{"formula": "rhombohedral Li4SrAs2", "sg": "R-3m", "case": "(11-20) surface plane, film 6.6 angstroms in thickness", "xc": "HSE06", "theoretical Eg^dir [eV]": 1.233}
{"formula": "monoclinic Ba2Nb2O7", "sg": "C2/m", "case": "(1 1 0) surface plane, film 12.4 angstroms in thickness", "xc": "HSE06", "theoretical Eg^dir [eV]": 5.561}
{"formula": "trigonal AsP", "sg": "P3m1", "case": "ultrathin sheet, 1L nanosheet", "experimental value": "bulk AsP (alloy, Cmce): band gap 0.23 eV (FTIR absorption)", "xc": "r2SCAN", "theoretical Eg^dir [eV]": 2.427}
{"formula": "monoclinic YHSe2", "sg": "P2_1/m", "case": "ultrathin sheet, 2L", "xc": "rVV10", "theoretical Eg^dir [eV]": 1.946}
{"formula": "monoclinic Ba2PdPH", "sg": "P2_1/m", "case": "(1 0 0) surface plane, film 13.0 angstroms in thickness", "xc": "N12-SX", "theoretical Eg^dir [eV]": 0.483}
{"formula": "tetragonal K2LaReN4", "sg": "I-4", "case": "(1 0 0) surface plane, film 9.1 angstroms in thickness", "xc": "r2SCAN+SOC", "theoretical Eg^dir [eV]": 1.901}
{"formula": "rhombohedral GaBiTe2", "sg": "R-3m", "case": "(10-10) surface plane, film 7.6 angstroms in thickness", "xc": "HISS", "theoretical Eg^dir [eV]": 0.770}
{"formula": "tetragonal CdGeN2", "sg": "I-42d", "case": "(1 1 0) surface plane, film 5.2 angstroms in thickness", "xc": "vdW-DF-C09", "theoretical Eg^dir [eV]": 1.093}
{"formula": "rhombohedral TlO3Cl", "sg": "R3m", "case": "(11-20) surface plane, film 8.9 angstroms in thickness", "xc": "LDA", "theoretical Eg^dir [eV]": 3.861}
{"formula": "tetragonal BeCd2SeTe2", "sg": "I-4m2", "case": "(1 0 0) surface plane, film 8.5 angstroms in thickness", "xc": "rev-vdW-DF2", "theoretical Eg^dir [eV]": 1.268}
{"formula": "orthorhombic AgTlS", "sg": "Pnma", "case": "(0 1 0) surface plane, film 4.3 angstroms in thickness", "xc": "LDA", "theoretical Eg^dir [eV]": 1.645}
{"formula": "PbZnO2", "sg": "P4mm", "xc": "LDA", "theoretical Eg^dir [eV]": 0.938}